Pt-Pd-Ni compound Pt2PdNi3 (No. 156) | PBEsol | average DOS within approximately ±0.2 eV of the Fermi level 1.585 states/eV per atom | spin polarization P close to the Fermi level -65.22 % | isotropic shear modulus μ (Hill approximation) 94.71 GPa | VRH Young's modulus 250.7 GPa | C11 395.5 GPa | C12 178.3 GPa
nickel silver antimonide Ni5Ag2Sb (No. 139) | MACE-MPA-0 (machine-learned potential) | formation enthalpy 0.0 eV/atom
ordered Sn0.625Ge0.375O (No. 107) | PBEsol | average electron effective mass 0.25 m0
Cr-Pd-Au compound CrPd3Au (No. 15), ferromagnetic order | PBEsol | formation enthalpy 0.0 eV/atom
Au2SnBi (P3m1) | HSE06 | average DOS within approximately ±0.4 eV of the Fermi level 0.340 states/eV per atom
SiCP2 (No. 1) | HSE06 | calculated energy band gap 0.4 eV
MoO3-II (No. 11), uniaxial [100] strain of -1.5% | r2SCAN+rVV10 | maximum first-shell Mo–neighbour separation r_max 1.940 angstrom | average strain perpendicular to the loading direction 0.438 %
Zn-Ni-Au-Ga compound Zn4NiAuGa2 (No. 123) | PBEsol (remark: doubtful: the cell is unstable against strain in DFT) | C11 117.8 GPa | C12 86.48 GPa | C13 77.84 GPa | C33 259.4 GPa | C44 40.97 GPa
Y2Ni4AlGe3 (P-4m2), +3% uniaxial strain along [100], other dimensions held | HSE06 | average DOS within approximately ±0.2 eV of the Fermi level 0.434 states/eV per atom | strain energy 8.811 meV/atom | σ (uniaxial, tension positive) 5.936 GPa
RbSbV2O6 (No. 121), at 3 GPa | r²SCAN | V/N 11 Å^3/atom
1T-VTe2 | r2SCAN+rVV10 | average DOS within approximately ±0.2 eV of the Fermi level 0.730 states/eV per atom | average Fermi velocity 2.470 10⁵ m/s | spin polarization P close to the Fermi level 73.45 % | largest atomic spin magnetic moment 1.612 μ_B
V-Fe-Co compound V2FeCo (No. 123), at the lattice parameters of Ti2FeCo | LDA | net magnetization 0.6 μB per atom
zirconium palladium silicide Zr2PdSi2 (No. 12) | r²SCAN | unit-cell edge length a 10.29 angstrom | lattice parameter b 3.943 angstrom | c-axis length 9.560 angstrom | crystal density 6.707 g cm⁻³ | average nearest-neighbor distance 2.536 angstrom | conventional unit-cell parameter β 118.2 degrees
Mg-Gd-Cu compound Mg2GdCu (No. 139) | HSE06 | average DOS within approximately ±0.4 eV of the Fermi level 0.428 states/eV per atom | isotropic shear modulus μ (Hill approximation) 15.14 GPa | VRH Young's modulus 40.90 GPa | maximum zone-centre vibrational frequency of the computational cell 242.3 cm^-1 | largest atomic spin magnetic moment 7.394 μ_B | νH 0.351
Ta2CoAl4 (Cm) | LDA | average DOS within approximately ±0.2 eV of the Fermi level 0.584 states/eV per atom | spin polarization P close to the Fermi level -5.62 % | largest atomic spin magnetic moment 0.252 μ_B
Pd-Ag compound Pd5Ag (No. 12), (001) plane strained biaxially by -2% | r2SCAN-L | average DOS within approximately ±0.2 eV of the Fermi level 1.620 states/eV per atom
Zn3SSeTe (No. 44), ε = +3% along [010], all other strain components zero | vdW-DF | calculated Eg (direct) 1.187 eV
tin palladium telluride SnPd3Te6 (No. 160) | LDA | average DOS within approximately ±0.2 eV of the Fermi level 0.478 states/eV per atom
Zr2V4Mo2Si3Ge (C2), on the lattice of Zr2Ta4Mo2Si3Ge | r²SCAN | average DOS within approximately ±0.4 eV of the Fermi level 0.915 states/eV per atom
tungsten arsenide WAs2 (No. 36) | LAK | average DOS within approximately ±0.2 eV of the Fermi level 0.163 states/eV per atom
Nb-Au compound Nb3Au2 (No. 139), uniaxial [001] strain of -3% | r²SCAN | average strain perpendicular to the loading direction 1.030 %
Sn2GePb (No. 122), uniaxial [001] strain of +1.5% | SevenNet-0 (machine-learned potential) | V/N 36 Å^3/atom
In2Se3S2 (No. 8) | PBEsol+D3 (remark: doubtful: it includes the strain energy of another functional's geometry) | formation enthalpy -0.4 eV/atom
C13H9NSe (No. 19), at 2 GPa | r2SCAN+D3(BJ) | unit-cell edge length a 5.549 angstrom | lattice parameter b 8.485 angstrom | c-axis length 19.03 angstrom | crystal density 1.914 g cm⁻³ | average nearest-neighbor distance 1.173 angstrom | shortest C–neighbor distance in the first coordination shell 1.078 angstrom [expt.: C13H9NSe (P212121): a = 5.888, b = 8.761, c = 20.308 Å (163 K, diffraction, on the paper's own axes)]